Simulation summary

Al2CS (space group #115) by SCAN => hole effective mass (harmonic mean over directions) 0.487 mₑ
CdMgSeS (space group #1) by WC => theoretical energy band gap 1.4 eV
10H-ZnS (space group #186), +0.75% equibiaxial strain in (11-20) by Stillinger-Weber (force field) => atomic volume 20 Å³/atom [lab value: unstrained ZnS (10-layer polytype, P63mc): volume = 19.76 Å³/atom (diffraction)]
AlBP2 (space group #156) by optB88-vdW => theoretical energy band gap 0.7 eV
NbTaSr2O7 (space group #8) by DFT-PBEsol => theoretical energy band gap 4.2 eV
AlRuSr2O6 (space group #225), +1% equibiaxial strain in (001) by DFT-HSE06 (remark: not the ground state) => theoretical energy band gap 1.8 eV
InScYN3 (space group #107), +0.8% equibiaxial strain in (001) by DFT-r2SCAN => relative change in the (001) interplanar spacing -0.642 %
Al3InAsSb3 (space group #8), pressure: 3 GPa by DFT-r2SCAN => wavenumber of the lowest-lying optical phonon at the Brillouin zone centre (negative if imaginary) 37.16 cm^-1
BiTlF4 (space group #166) by DFT-PBEsol (remark: doubtful) => hole effective mass (harmonic mean over directions) 4.245 mₑ
K2TeBr3Cl3 (space group #8), same cell size and shape as Rb2TeBr3Cl3 by DFT-r2SCAN => average nearest-neighbor distance 2.755 Å, average distance from the K site to its 12 nearest neighbors 3.778 Å
Mo3S3Se2Te (space group P3m1), +1.6% uniaxial strain along [1-100], other dimensions held by rVV10 => strain energy 2.693 meV per atom, uniaxial stress σ (positive in tension) 2.599 GPa
InAl3P2As2 (space group Cmm2) by PET-MAD-S 1.6 (machine-learned potential) => directionally averaged lattice thermal conductivity κL at room temperature 25.95 W/mK, Tr(κL)/3 at room temperature with zero isotopic mass variance 26.01 W/mK
ordered GaTe0.5Se0.5 (space group #166) by DFT-HSE06 => Debye temperature derived from elastic moduli 200.8 K
PtCoCaO6 (space group #149), same cell size and shape as CaIrPtO6 by DFT-HSE06 (remark: doubtful: the run may have ended in a false, metastable or unconverged electronic or spin state) => D(E) averaged from about 0.2 eV below to about 0.2 eV above EF 0.091 states/eV per atom, degree of spin polarisation around EF -100 %, maximum spin magnetic moment on a single atom 0.724 Bohr magnetons
Ba2GeO4 (space group #70), same cell size and shape as Ba2SiO4 by DFT-r2SCAN => wavenumber of the lowest-lying optical phonon at the Brillouin zone centre (negative if imaginary) 27.31 cm^-1, average ε∞ 3.311, long-wavelength refractive index n∞ averaged over polarisation directions 1.820 [lab value: unstrained Ba2GeO4 (orthorhombic, Pnma): refractive index = 1.83 (at 589 nm, least principal value)]
LaSi2 (space group #186) by DFT-HSE06 (remark: doubtful: it includes the strain energy of another functional's geometry) => formation energy -0.5 eV per atom [lab value: LaSi2 (I41/amd): formation enthalpy = -0.642 eV/atom (298 K)]
hexagonal LiO (space group #194) by vdW-DF3-opt2 => atomic volume 8 Å³/atom [lab value: volume = 8.37 Å³/atom (diffraction)]
Ga4As3Sb (space group P3m1) by B1WC => theoretical minimum vertical band gap 0.223 eV [lab value: GaAs0.75Sb0.25 (alloy, F-43m): band gap = 1.08 eV (film, 300 K, photoemission)]
w-BN, -1% equibiaxial strain in (11-20) by DFT-PBEsol => strain energy 4.089 meV per atom, mean in-plane normal stress in the tension-positive convention -10.82 GPa
hexagonal HgO, ε = +2.4% along [0001], all other strain components zero by r2SCAN+D3(BJ) => wavenumber of the lowest-lying optical phonon at the Brillouin zone centre (negative if imaginary) 36.34 cm^-1
ZrCaO3 (space group #161) by DFT-PBEsol => second-order elastic constant C13 97.91 GPa, second-order elastic constant C33 198.4 GPa, second-order elastic constant C44 75.70 GPa, Poisson's ratio (Voigt–Reuss–Hill average) 0.289, longitudinal sound speed in the polycrystalline material 7.467 km/s, polycrystalline shear wave velocity 4.068 km/s
K4SiGeP4 (space group I222) by SevenNet-0 (machine-learned potential) (remark: without LO-TO splitting) => highest phonon wavenumber at q = 0 (without LO–TO splitting) 409 cm^-1
CdTlNaSe2 (space group #12) by PET-OMAD-S (machine-learned potential) => Hill-averaged shear modulus GH 11.76 GPa, Hill Young's modulus EH 30.68 GPa, Poisson's ratio (Voigt–Reuss–Hill average) 0.304, longitudinal sound speed in the polycrystalline material 2.634 km/s, polycrystalline shear wave velocity 1.398 km/s, Debye temperature derived from elastic moduli 154.2 K
ordered In1.5Al0.5S3 (space group #8), +2.4% [100]/[010] shear strain by HSE06+D3(BJ) (remark: doubtful: the cells may differ in a second way, such as a distortion that only some of them made, so their differences needn't come from the stated change) => theoretical energy band gap 1.6 eV